* PbGeO4 (I41/a): r2SCAN+rVV10 bulk modulus B 165 GPa
* (111) orthorhombic calcium orthostannate surface (Pbam, No. 55): band alignment in G0W0 (on r2SCAN's bands) quasiparticle ionisation energy (IE) from G_0W_0 6.92 eV, electron affinity χ of the lowest-energy surface from G_0W_0 1.70 eV
* Pd5B (P21/c): revTPSS cell volume per atom 13.5 Å3/atom
* (102) orthorhombic Pr₃CuSi₂ surface (Pnma, No. 62): DFT (r2SCAN) work function φ 2.80 eV
* Y2Ti3O9 (Pnma): derived from HSE06, and from the study of self-trapping (r2SCAN, with the carrier's self-interaction removed), with any spin-orbit correction calculated band gap (including any spin-orbit correction) minus the self-trapped hole level depth 2.25 eV
* monoclinic Dy₅Mo₂O₁₂ (C2/m, No. 12): DFT (r2SCAN) cell volume per atom 13.1 Å3/atom
* chalcopyrite zinc silicon phosphide (I-42d, No. 122): G0W0@r2SCAN (with r2SCAN's spin-orbit coupling added) calculated G₀W₀+SOC gap difference E_g(direct) − E_g(fundamental) 0.00 eV
* (001) tetragonal ZrTiIr surface (P4/nmm, No. 129), slab: large: DFT (r2SCAN) r²SCAN ΔE_ads(F) -2.783 eV
* (010) orthorhombic Sc₅Si₄ surface (Pnma, No. 62): DFT (PBEsol) surface energy per unit area 1.47 J m⁻²
* orthorhombic Gd₃Pd₄Si₄ (Immm, No. 71): r2SCAN+rVV10 density ρ 8.51 g/cm³, ΔE vs. competing phases 41 meV atom⁻¹, cohesive energy per atom 5.48 eV atom⁻¹, total density of states (TDOS) at E_F 0.55 per eV per atom
* orthorhombic magnesium orthovanadate (Cmce, No. 64): r2SCAN+U density ρ 3.51 g/cm³, ΔE vs. competing phases -28 meV atom⁻¹ [observed: density 3.473 g/cm³ (orthorhombic, calculated from X-ray cell)]
* tetragonal ordered AlSb₀.₅P₀.₅ (I-42d, No. 122): HSE06+D3 cell volume per atom 23.6 Å3/atom
* orthorhombic ZnP (Pbca, No. 61): DFT (r2SCAN) cell volume per atom 17.2 Å3/atom
* tetragonal MgHfN₂ (I4₁/amd, No. 141), Mn_Hf: r2SCAN, against HSE06's band edges acceptor ionization energy 1.40 eV, energy separation between the deepest defect level and the nearest band edge 0.38 eV
* Sr3PbNiO6 (R-3c), (21-31) surface: DFT (r2SCAN) (remark: perhaps lowered by a distortion) surface energy per unit area 0.77 J m⁻²
* (0001) hexagonal Ga₄SnC₄ surface (P6₃mc, No. 186): DFT (r2SCAN) surface energy per unit area 0.51 J m⁻²
* tetragonal ScTi₂Co₃ (P4/mmm, No. 123): DFT (r2SCAN) shear modulus of elasticity 85 GPa, tensile modulus 213 GPa
* orthorhombic ordered Hg₀.₂₅Zn₀.₇₅Se (Pmn2₁, No. 31): hybrid DFT (HSE06) calculated minimum vertical gap between the valence and conduction bands 1.65 eV, calculated electronic band gap E_g with SOC included 1.53 eV
* (111) orthorhombic BaSrAuGe₃ surface (Fmmm, No. 69): DFT (r2SCAN) surface energy per unit area 0.62 J m⁻²
* Ni2NbBO6 (Pnma): r2SCAN+U cell volume per atom 9.8 Å3/atom [observed: volume 9.73 Å³/atom (diffraction)]
* CdZn4Se4S (Imm2): hybrid DFT (HSE06) calculated minimum vertical gap between the valence and conduction bands 2.36 eV, calculated electronic band gap E_g with SOC included 2.24 eV
* monoclinic SiTeS (C2/m, No. 12): DFT (r2SCAN) density ρ 3.17 g/cm³, ΔE vs. competing phases 30 meV atom⁻¹, cohesive energy per atom 3.70 eV atom⁻¹
* Mg3MoN4 (Pmn21): r2SCAN+rVV10 bulk modulus B 130 GPa
* 12R-Ba₄CeMn₃O₁₂: r2SCAN+U E_f -2.81 eV atom⁻¹